Simulation summary

We ran r²SCAN+rVV10 on Rb2SnAs2Se6(0001) surface in P-3, no. 147 and found that its electron affinity χ from a semilocal functional is 2.98 eV and its semilocal ionization energy is 3.89 eV.

When La2MgPdO6(111) surface in P21/c, no. 14 is calculated with r²SCAN+rVV10, the electron affinity χ from a semilocal functional is 4.13 eV and the semilocal ionization energy is 6.25 eV.

When Bi4O4Se3(010) surface in Amm2, no. 38 is calculated with r²SCAN+rVV10 (remark: a learned potential puts a cut that couldn't be used 0.09 J/m² lower), the electron affinity χ from a semilocal functional is 3.30 eV and the semilocal ionization energy is 4.22 eV.

We ran r²SCAN+rVV10 on La2SnI8(20-1) surface in C2/m, no. 12 and found that its electron affinity χ from a semilocal functional is 3.84 eV and its semilocal ionization energy is 5.83 eV.

We ran r²SCAN+rVV10 on zincblende GaP(110) surface and found that its electron affinity χ from a semilocal functional is 3.75 eV and its semilocal ionization energy is 5.50 eV. As measured, it has an electron affinity of 3.74 eV ((110) face, photoemission ionisation energy less the band gap) and an ionisation energy of 5.95 eV ((110) face).

When AgBi5Nb4O18(010) surface in Cm, no. 8 is calculated with r²SCAN+rVV10 (remark: from the mean of two faces 1.6 eV apart), the electron affinity χ from a semilocal functional is 3.21 eV and the semilocal ionization energy is 5.60 eV.

We ran r²SCAN+rVV10 on the (010) surface of Li2PdP2O7 in Imma and found that its electron affinity χ from a semilocal functional is 4.58 eV and its semilocal ionization energy is 5.86 eV.

When ordered SiTe0.25S0.75(100) surface in Pmn21, no. 31 is calculated with r²SCAN+rVV10, the electron affinity χ from a semilocal functional is 4.41 eV and the semilocal ionization energy is 4.68 eV.

We ran r²SCAN+rVV10 on Ca3TeO6(10-2) surface in P21/c, no. 14 (remark: about 1.8 eV more on a face of like energy) and found that its electron affinity χ from a semilocal functional is 0.49 eV and its semilocal ionization energy is 4.93 eV.

We ran r²SCAN+rVV10 on BaMgTe2O7(010) surface in Ama2, no. 40 and found that its electron affinity χ from a semilocal functional is 2.22 eV and its semilocal ionization energy is 5.22 eV.

We ran r²SCAN+rVV10 on the (010) facet of ferberite (FeWO4) in P2/c, no. 13 and found that its electron affinity χ from a semilocal functional is 4.08 eV and its semilocal ionization energy is 4.44 eV.

When CaSi2B2O8(1-10) surface in P-1, no. 2 is calculated with DFT (r2SCAN), the electron affinity χ from a semilocal functional is -0.34 eV and the semilocal ionization energy is 6.40 eV.

We ran r²SCAN+rVV10 on chalcopyrite ZnSiAs2(110) surface in I-42d, no. 122 and found that its electron affinity χ from a semilocal functional is 3.85 eV and its semilocal ionization energy is 5.20 eV.

We ran r²SCAN+rVV10 on Mg2CdTe3(010) surface in Cc, no. 9 and found that its electron affinity χ from a semilocal functional is 3.61 eV and its semilocal ionization energy is 6.00 eV.

We ran r²SCAN+rVV10 on AgCd3InS5(021) surface in P1, no. 1 (remark: a learned potential puts a cut that couldn't be used 0.07 J/m² lower) and found that its electron affinity χ from a semilocal functional is 4.91 eV and its semilocal ionization energy is 6.08 eV.

When the (101) surface of NbBO4 in I41/amd is calculated with r²SCAN+rVV10 (remark: about 0.7 eV more on a face of like energy), the electron affinity χ from a semilocal functional is 4.17 eV and the semilocal ionization energy is 7.33 eV.

We ran r²SCAN+rVV10 on the (110) surface of CaPbTe2 in P4/mmm and found that its electron affinity χ from a semilocal functional is 3.42 eV and its semilocal ionization energy is 4.70 eV.

When PbZrO3(100) surface in Amm2, no. 38 is calculated with r²SCAN+rVV10, the electron affinity χ from a semilocal functional is 2.19 eV and the semilocal ionization energy is 5.25 eV.

When the (100) surface of ZnTiN2 in Pna21 is calculated with DFT (r2SCAN), the electron affinity χ from a semilocal functional is 2.10 eV and the semilocal ionization energy is 4.79 eV.

We ran r²SCAN+rVV10 on Li2SrGeTe4(100) surface in I-42m, no. 121 (remark: about 1.1 eV less on a face of like energy) and found that its electron affinity χ from a semilocal functional is 5.32 eV and its semilocal ionization energy is 5.51 eV.

When Ag5Hg4P8Cl5(001) surface in C2/m, no. 12 is calculated with r²SCAN+rVV10, the electron affinity χ from a semilocal functional is 4.88 eV and the semilocal ionization energy is 6.25 eV.

When Lu2Te4O11(001) surface in C2/c, no. 15 is calculated with DFT (r2SCAN), the electron affinity χ from a semilocal functional is 1.75 eV and the semilocal ionization energy is 5.62 eV.

We ran DFT (r2SCAN) on Nd3FeO6(110) surface in Cmc21, no. 36 (remark: 4f levels left out) and found that its electron affinity χ from a semilocal functional is 2.05 eV and its semilocal ionization energy is 4.61 eV.

When Sn2Sb2Te5(0001) surface in P-3m1, no. 164 is calculated with r²SCAN+rVV10, the electron affinity χ from a semilocal functional is 4.24 eV and the semilocal ionization energy is 4.55 eV.

We ran r²SCAN+rVV10 on ScInS3(010) surface in Cmc21, no. 36 and found that its electron affinity χ from a semilocal functional is 4.46 eV and its semilocal ionization energy is 6.38 eV.

We ran r²SCAN+rVV10 on Cu2MgGeSe4(001) surface in I-42m, no. 121 and found that its electron affinity χ from a semilocal functional is 4.28 eV and its semilocal ionization energy is 4.93 eV.

When BaLa2MgO5(013) surface in Immm, no. 71 is calculated with r²SCAN+rVV10 (remark: about 0.4 eV less on a face of like energy), the electron affinity χ from a semilocal functional is 1.96 eV and the semilocal ionization energy is 4.92 eV.

When ordered ZnSe0.25S0.75(110) surface in P-43m, no. 215 is calculated with r²SCAN+rVV10, the electron affinity χ from a semilocal functional is 3.82 eV and the semilocal ionization energy is 6.22 eV.

We ran DFT (r2SCAN) on LaY3O6(111) surface in Ia-3, no. 206 and found that its electron affinity χ from a semilocal functional is 1.19 eV and its semilocal ionization energy is 5.75 eV.

We ran r²SCAN+rVV10 on the (0001) facet of strontium vanadate fluorapatite (Sr5V3O12F) and found that its electron affinity χ from a semilocal functional is 1.74 eV and its semilocal ionization energy is 6.16 eV.

We ran r²SCAN+rVV10 on the (001) surface of Ca2PbSi3O9 in P-1 and found that its electron affinity χ from a semilocal functional is 1.79 eV and its semilocal ionization energy is 6.67 eV.

We ran r²SCAN+rVV10 on the (001) facet of YO(OH) in P21/m, no. 11 and found that its electron affinity χ from a semilocal functional is 0.14 eV and its semilocal ionization energy is 4.87 eV.